Computed values

When Cs2TiBr3I3 in R3m is calculated with SevenNet-l3i5 (machine-learned potential), the C44 is 3.05 GPa, the Poisson's ratio (Voigt–Reuss–Hill average) is 0.322, the longitudinal wave velocity of the polycrystalline aggregate is 1.669 km s⁻¹, the isotropic aggregate V_S is 0.855 km s⁻¹ and the θ_D from the mean sound velocity is 81.98 K.

When Si3Sn in P-4m2 is calculated with MACE-MPA-0 (machine-learned potential), the C44 is 37.12 GPa, the Poisson's ratio (Voigt–Reuss–Hill average) is 0.312, the empirically estimated Vickers hardness is 4.807 GPa, the longitudinal wave velocity of the polycrystalline aggregate is 5.760 km s⁻¹, the isotropic aggregate V_S is 3.010 km s⁻¹ and the θ_D from the mean sound velocity is 347.7 K.

When rubidium azide (RbN3) in P4/mmm, tetragonal is calculated with LDA, the C44 is -3.07 GPa.

We ran GFN1-xTB (tight binding) on wurtzite InN in P63mc and found that its C44 is 22.82 GPa, its Poisson's ratio (Voigt–Reuss–Hill average) is 0.335, its empirically estimated Vickers hardness is 4.307 GPa, its longitudinal wave velocity of the polycrystalline aggregate is 4.325 km s⁻¹, its isotropic aggregate V_S is 2.155 km s⁻¹ and its θ_D from the mean sound velocity is 277.8 K. In experiments on it, the nanoindentation hardness is 8.8 GPa (295 K, nanoindentation on the basal faces) and the Debye temperature is 660 K (wurtzite, calorimetric, calorimetry). In experiments on InN (P63mc), the C44 is 55 GPa (film, grazing-incidence inelastic x-ray scattering).

We ran Stillinger-Weber (force field) on ordered Hg0.25Zn0.75S0.75Se0.25 in P3m1, trigonal and found that its C44 is 26.75 GPa.

We ran PET-MAD-S 1.6 (machine-learned potential) on Ti3HfCAs3 in R3m and found that its C44 is 106.9 GPa.

We ran SevenNet-0 (machine-learned potential) on Sr2ZrPbO6 in P4mm and found that its C44 is 17.73 GPa, its Poisson's ratio (Voigt–Reuss–Hill average) is 0.345, its longitudinal wave velocity of the polycrystalline aggregate is 4.985 km s⁻¹, its isotropic aggregate V_S is 2.422 km s⁻¹ and its θ_D from the mean sound velocity is 325.4 K.

When ordered W0.375Mo0.625N in P-3m1, trigonal is calculated with PET-OMAD-S (machine-learned potential), the C44 is 221.9 GPa, the Poisson's ratio (Voigt–Reuss–Hill average) is 0.268, the longitudinal wave velocity of the polycrystalline aggregate is 7.166 km s⁻¹, the isotropic aggregate V_S is 4.035 km s⁻¹ and the θ_D from the mean sound velocity is 622.4 K.

When GaNbC2 in P63mc is calculated with PET-OMat-S+D3(BJ) (machine-learned potential), the C44 is 34.81 GPa, the Poisson's ratio (Voigt–Reuss–Hill average) is 0.355, the longitudinal wave velocity of the polycrystalline aggregate is 6.212 km s⁻¹, the isotropic aggregate V_S is 2.941 km s⁻¹ and the θ_D from the mean sound velocity is 413.7 K.

We ran PET-OMat-S (machine-learned potential) on Co2PCl in P3m1, trigonal and found that its C44 is 5.44 GPa and its Poisson's ratio (Voigt–Reuss–Hill average) is 0.407.

When fcc palladium is calculated with r2SCAN, the C44 is 62.17 GPa, the Poisson's ratio (Voigt–Reuss–Hill average) is 0.397, the longitudinal wave velocity of the polycrystalline aggregate is 4.548 km s⁻¹, the isotropic aggregate V_S is 1.880 km s⁻¹ and the θ_D from the mean sound velocity is 257.1 K. In experiments on it, the C44 is 72 GPa (single crystal), the Poisson's ratio is 0.39 (296 K, annealed), the longitudinal speed of sound is 4540 m/s (fcc, 293 K), the transverse speed of sound is 1900 m/s (fcc) and the Debye temperature is 275 K (fcc, 298 K, calorimetric).

We ran PBE on GaAlNP in P3m1, trigonal and found that its C44 is 49.06 GPa.